First-principles data

crystal & space group & case & method & remark & result & experiment \\
\hline
NaLiMo2O6 & R32 & - & GGA-PBE & doubtful: it includes the strain energy of another functional's geometry & energy relative to the composition-weighted average of NaMoO3 and LiMoO3 in their R-3c forms 20.11 meV atom⁻¹ & - \\
BiI2SbSe2 & P21/m & 2D slab, 1-layer & PBE+D3(BJ) & - & cleavage energy Ecl 0.38 J/m² & - \\
CsI2In & P-3m1 & - & GGA-PBE & - & elastic Debye temperature θD 93.17 K & - \\
O2Sn & P63mc & 2D slab, 1-layer & DFT-LDA & - & E_vac − E_CBM 5.85 eV & O2Sn (P42/mnm): electron affinity 4.8 eV \\
CaCl2 & - & thin (111)-oriented layer, film thickness ~8 Å & GGA-PBEsol & - & ionization energy 7.34 eV & - \\
Mn3Sn (0001) & P63/mmc & 8.5 Å thick film & GGA-PBEsol & - & surface formation energy 1.90 J/m² & - \\
Sc3In2N5 & I4/mmm & (110) surface, 6.8 Å film & SevenNet-l3i5 (machine-learned potential) & - & surface formation energy 0.87 J/m² & - \\
ordered MoS0.25Se1.75 & P3m1 & neutral vacant Se site (Va_Se) (site 6 of 7), 36-atom supercell & PBE+D3(BJ) & - & calculated largest energy gap near the Fermi level 0.297 eV; calculated energy gap between occupied and unoccupied states 0.297 eV & - \\
GeSeSn2Te5 & - & 2D slab & r²SCAN & doubtful: it includes the strain energy of another functional's geometry & formation energy per atom -0.04 eV/atom & - \\
NiSi2 & - & thin (111)-oriented layer, film thickness ~9 Å & BLYP & - & N(E) within ~0.2 eV of EF 0.369 states/eV per atom & - \\
tetragonal γ-AlLiO2 & - & neutral vacant Al site (Va_Al), 32-atom supercell & GGA-PBEsol & - & net spin magnetisation per cell 3 Bohr magnetons; largest on-site spin moment 0.516 Bohr magnetons & - \\
CrHf2N3 & Fmmm & - & rSCAN & - & calculated Eg 0.00 eV & - \\
CdMg3O4 & P-4m2 & Ga substituting for Mg (site 2 of 2), 1 in 12 & GGA-PBEsol & - & ΔE_sub 1.80 eV & - \\
ordered GeS0.5Se0.5 & Pmc21 & 2D slab, 3 ML & rev-vdW-DF2 & doubtful & ionization energy 4.62 eV & GeS0.5Se0.5 (alloy, Pnma): ionisation energy 5.6 eV (XPS) \\
NbSSe & P-6m2 & neutral vacant S site (Va_S), 24-atom supercell & DFT-LDA & doubtful & N(E) within ~0.4 eV of EF 0.599 states/eV per atom & - \\
TaWMo & Fmm2 & (010) surface, 9.2 Å film & DFT-LDA & doubtful: it includes the strain energy of another functional's geometry & surface formation energy 3.39 J/m² & - \\
ordered ZnSe0.2Te0.8 (11-20) & R3m & 6.4 Å thick film & r2SCAN+D3(BJ) & - & ionization energy 5.55 eV & - \\
B1 HRb (001) & - & 11.9 Å thick film & GGA-PBEsol & - & E_vac − E_CBM 0.69 eV & - \\
C49 HfSi2 & - & - & GGA-PBEsol & - & formation energy per atom -0.66 eV/atom & - \\
ZrS2 & Pca21 & (100) surface, 12.8 Å film & HSE & - & calculated Eg (direct) 2.179 eV & - \\
NbO4Y & P2/c & neutral H in an interstitial position (H_i), 24-atom supercell & GGA-PBE & - & net spin magnetisation per cell 1 Bohr magnetons; largest on-site spin moment 0.477 Bohr magnetons & - \\
CrLi2O3 & C2/c & - & GGA-PBE & - & min. internuclear distance 1.752 Å & - \\
Sn4S3Se5 & P1 & Bi substituting for Sn (site 3 of 4), 1 in 8 & r2SCAN+D3(BJ) & - & calculated largest energy gap near the Fermi level 0.520 eV; calculated energy gap between occupied and unoccupied states 0.000 eV & - \\
ordered ZnS0.5Te0.5 & P-4m2 & neutral vacant Zn site (Va_Zn), 32-atom supercell & GGA-PBE & - & mean outward relaxation of the nearest neighbours around the defect -0.108 Å; maximum atomic displacement in the host lattice 0.309 Å & - \\